DFT results

InGa2AlSb4 (P-42m) (+1% biaxial strain in the (001) plane) was studied in hybrid DFT (HSE06), where its lowest optical phonon frequency at Γ (imaginary shown as negative) equals 51.20 1/cm.
trigonal CsCu$_3$O$_2$ (P-3m1, no. 164) was studied in vdW-DF3-opt2, where its average volume per atom equals 20 Å3/atom. Experimentally, CsCu3O2 (P-3m1) has a volume of 21.65 Å³/atom (diffraction).
tetragonal Sc$_2$RhPd (P4/mmm, no. 123) was studied in hybrid DFT (HSE06), where its lowest optical phonon frequency at Γ (imaginary shown as negative) equals 103.5 1/cm.
tetragonal AgHg$_2$InSe$_4$ (I-42m, no. 121) was studied in DFT (r2SCAN) (remark: without LO-TO splitting), where its maximum zone-center phonon frequency (no LO-TO splitting) equals 200 1/cm.
Within TM, rhombohedral AuNiTe$_2$ (R-3m, no. 166) (on the lattice of AgNiTe2) is found to have a N(E) within ~0.2 eV of E$_F$ of 0.639 states/eV per atom and an average Fermi velocity of 6.317 10⁵ m/s.
Cs2KNaOI2 (Immm) (-1.2% biaxial strain in the (001) plane) was studied in DFT (r2SCAN), where its calculated minimum direct energy gap equals 2.045 eV.
Within MACE-MPA-0 (machine-learned potential), AcLuS3 (Cmcm) is found to have a bulk elastic modulus of 73 GPa.
Within MACE-MPA-0 (machine-learned potential), VFe2Ni9 (Immm) is found to have an E$_{form}$ of -0.1 eV/atom.
Within MACE-MPA-0 (machine-learned potential), hexagonal ZnTe (P6$_3$mc, no. 186) (+3% biaxial strain in the (11-20) plane, other dimensions held) (remark: without LO-TO splitting) is found to have a maximum zone-center phonon frequency (no LO-TO splitting) of 151 1/cm. Measurements on unstrained ZnTe (zinc blende, F-43m) find a highest zone-centre phonon of 177 cm⁻¹ (single crystal, 300 K, off-resonance Raman).
D022 VPt3 (I4/mmm) (+2% biaxial strain in the (100) plane) was studied in MACE-MPA-0 (machine-learned potential) (remark: without LO-TO splitting), where its maximum zone-center phonon frequency (no LO-TO splitting) equals 161 1/cm.
rhombohedral ordered Hg$_{0.2}$Zn$_{0.8}$Te (R3m, no. 160) (+1.5% uniaxial strain along [1-100]) was studied in Stillinger-Weber (force field) (remark: without LO-TO splitting), where its maximum zone-center phonon frequency (no LO-TO splitting) equals 274 1/cm.
Within DFT (r2SCAN), orthorhombic TlInS (Cmcm, no. 63) (on the lattice of KInS) is found to have a N(E) within ~0.2 eV of E$_F$ of 0.106 states/eV per atom.
Within MACE-MPA-0 (machine-learned potential), monoclinic La$_3$YNi$_4$ (Cm, no. 8) is found to have a Voigt–Reuss–Hill shear modulus of 14.65 GPa, an E$_{Hill}$ of 40.41 GPa, a frequency of the highest optical mode at Γ in the computed cell of 147.3 1/cm, an E$_{mix}$ (ref. LaNi and YNi, both Cmcm) of 6.346 meV/atom, a Poisson's ratio from the Hill-averaged bulk and shear moduli of 0.379 and a polycrystalline longitudinal elastic wave velocity v$_l$ of 3.296 km/s.
Within PET-OMAD-S (machine-learned potential), In3AlP4 (P3m1) is found to have a κ$_l$,avg (300 K) of 29.68 W/m·K, a phonon thermal conductivity κ$_{ph}$ in the plane normal to c at 300 K of 33.12 W/m·K, a lattice thermal conductivity parallel to c (300 K) of 22.80 W/m·K and an average lattice thermal conductivity of the isotopically pure crystal at 300 K of 29.79 W/m·K.
orthorhombic ordered Ba$_{0.25}$Sr$_{0.5}$Ca$_{0.25}$Te (Cmmm, no. 65) was studied in DFT-PBEsol, where its bulk elastic modulus equals 36 GPa.
4H hexagonal Ag (+2.4% uniaxial strain along [11-20], other dimensions held) was studied in WC, where its N(E) within ~0.2 eV of E$_F$ equals 0.284 states/eV per atom and its average Fermi velocity equals 13.34 10⁵ m/s.
Within r2SCAN+D3(BJ), hexagonal RbSrCO$_3$F (P-6m2, no. 187) is found to have a low-frequency dielectric constant of 7.
BaMgAg2V2O8 (P-3) (+0.75% uniaxial strain along [1-100]) was studied in DFT-PBEsol, where its ΔE vs. the undeformed cell equals 0.222 meV/atom and its uniaxial stress (tension positive) equals 0.714 GPa.
trigonal Zn$_3$S$_2$Te (P3m1, no. 156) was studied in hybrid DFT (HSE06), where its calculated minimum direct energy gap equals 1.264 eV.
Within hybrid DFT (HSE06), chalcopyrite AgAlSe$_2$ (+2% uniaxial strain along [100], other dimensions held) is found to have a calculated minimum direct energy gap of 2.260 eV. Measurements on unstrained AgAlSe2 (I-42d) find a band gap of 2.55 eV.
Within PET-OMAD-S (machine-learned potential), rhombohedral ordered ZnSe$_{0.25}$Te$_{0.75}$ (R3m, no. 160) is found to have an E$_{form}$ of -0.5 eV/atom.
Within PET-OMat-S (machine-learned potential), Ti6O (P-31m) (+3.6% uniaxial strain along [0001]) is found to have a ΔE vs. the undeformed cell of 11.06 meV/atom and a uniaxial stress (tension positive) of 6.442 GPa.
HfMo2TiN2 (Pm) was studied in SevenNet-l3i5 (machine-learned potential), where its average volume per atom equals 13 Å3/atom.
cubic Cu$_3$PSe$_4$ (P-43m, no. 215) was studied in DFT (r2SCAN), where its average volume per atom equals 21 Å3/atom. As measured, Cu3PSe4 (Pmn21) has a volume of 20.45 Å³/atom (diffraction).
Mn6Bi3SeS2 (C2/m) was studied in HSEsol, where its average volume per atom equals 21 Å3/atom.
tetragonal ScTiPd$_4$Al$_2$ (P4/mmm, no. 123) was studied in BLYP, where its E$_{form}$ equals -0.9 eV/atom.
Within CHGNet 0.3.0 (machine-learned potential), monoclinic BiFeO$_3$ (Pm, no. 6) (remark: not the ground state) is found to have an average volume per atom of 14 Å3/atom. Experimentally, BiFeO3 (R3c) has a volume of 12.47 Å³/atom (295 K, diffraction).
BaCu3O4 (Cmmm) (+1.5% uniaxial strain along [001]) was studied in PBEsol+DMFT, where its long-time d-shell moment in the paramagnet (maximum over sites) equals 0.458 Bohr magnetons, its maximum instantaneous local moment of a d shell equals 0.910 Bohr magnetons and its quasiparticle mass renormalization equals 3.170.
Within DFT-PBEsol, Cu3O (P-31m) (at 12 GPa) is found to have a N(E) within ~0.2 eV of E$_F$ of 0.224 states/eV per atom.
Within CAM-B3LYP+SOC, rhombohedral Y$_2$Sc$_2$AlN$_5$ (R3m, no. 160) (+2% uniaxial strain along [1-100], other dimensions held) is found to have a calculated minimum direct energy gap of 4.976 eV, a ΔE vs. the undeformed cell of 5.427 meV/atom and a uniaxial stress (tension positive) of 7.077 GPa.
Within DFT-PBEsol, orthorhombic ordered Sc$_{0.25}$Ga$_{0.25}$Al$_{0.5}$N (Cmmm, no. 65) is found to have an average volume per atom of 9 Å3/atom.
tetragonal ordered Rb$_2$S$_{0.5}$Se$_{0.5}$ (P4/mmm, no. 123) was studied in vdW-DF-cx, where its E$_{form}$ equals -1.3 eV/atom.